Computed values

TaAuH₆ (No. 166) by rSCAN (remark: doubtful: it includes the strain energy of another functional's geometry) -> formation energy 0.44 eV/atom
GaIn₃N₄ (No. 156) by DFT (LDA) -> formation energy -0.30 eV/atom
CoLa2C2 (I4/mmm) by DFT-PBEsol -> formation energy 0.01 eV/atom
Y₂P (No. 129) by DFT-HSE06 -> formation energy -1.06 eV/atom
SnAuScS₃ (No. 63) by PET-OMat-S (machine-learned potential) -> formation energy -0.95 eV/atom
ZrNi2Sn (Fm-3m) by WC -> formation energy -0.54 eV/atom
PdCoGeSi₃ (No. 160) by MACE-MPA-0 (machine-learned potential) -> formation energy -0.31 eV/atom
TaSn4S7Se3 (P3m1) by MS0 (remark: doubtful: it includes the strain energy of another functional's geometry) -> formation energy -0.46 eV/atom
Mg5MnS6 (C2/m) by PET-OMat-S (machine-learned potential) -> formation energy -1.28 eV/atom
HfSr₃GeO₇ (No. 107) by revTPSS (remark: doubtful: it includes the strain energy of another functional's geometry) -> formation energy -2.85 eV/atom
LuCaRbF₆ (No. 174) by WC -> formation energy -3.88 eV/atom
SrPtSn (P213) by PET-OMat-S (machine-learned potential) -> formation energy -0.79 eV/atom
Pb₃PdPt₂LaCa₂ (No. 38) by optPBE-vdW -> formation energy -0.77 eV/atom
Pt₂VTaSe₈ (No. 2) by rVV10 -> formation energy -0.43 eV/atom
ScTiPd6 (P4/mmm) by DFT-r2SCAN -> formation energy -0.78 eV/atom
CoAgCu2 (P2/m) by DFT-PBEsol -> formation energy 0.27 eV/atom
Bi₂InAu₂Ag (No. 115) by SevenNet-0 (machine-learned potential) -> formation energy -0.07 eV/atom
Ru₅Mo₂ (No. 166) by DFT-HSE06 -> formation energy 0.20 eV/atom
AgTi (No. 141) by r2SCAN-L -> formation energy 0.10 eV/atom [experiment: AgTi (P4/nmm): formation enthalpy = -3.199 kJ/mol (powder, direct synthesis calorimetry)]
Ti₂Sc₃N₄ (No. 166) by DFT-r2SCAN -> formation energy -1.85 eV/atom
HfCrNb2C4 (C2/m), spins ferromagnetic by DFT-PBEsol -> formation energy -0.49 eV/atom
C₁₈H₁₉F₂FeN₆O₃S₂ (No. 9) by DFT-HSE06 (remark: doubtful: it includes the strain energy of another functional's geometry) -> formation energy -0.25 eV/atom
VTl₂SiO₅ (No. 129) by PBE+U -> formation energy -2.15 eV/atom
InBa₅ (No. 123) by DFT-PBEsol -> formation energy -0.14 eV/atom
Ni₂CrCa₅O₈ (No. 123) by DFT-PBEsol -> formation energy -2.13 eV/atom
Fe₄ZrHf₃ (No. 139), I4/mmm-ordered, unlike-pair fraction 50% by DFT (LDA) (remark: doubtful: it includes the strain energy of another functional's geometry) -> formation energy -0.36 eV/atom
AlFe₃Ge₂ (No. 191) by PET-OMat-S (machine-learned potential) -> formation energy -0.18 eV/atom
Ga₃AlTe₃Se (No. 8) by optB88-vdW (remark: doubtful: it includes the strain energy of another functional's geometry) -> formation energy -0.45 eV/atom
Ru₃YbB₂ (No. 191) by DFT-r2SCAN (remark: doubtful: two programs disagree under PBEsol) -> formation energy -0.43 eV/atom
Na₆K₃SbAs₂O₁₂ (No. 23) by DFT-HSE06 -> formation energy -1.74 eV/atom
Ta₂W₂C₃ (No. 12) by r2SCAN+rVV10 -> formation energy -0.38 eV/atom
Ni₂LuMgP₂ (No. 164) by DFT-r2SCAN -> formation energy -0.96 eV/atom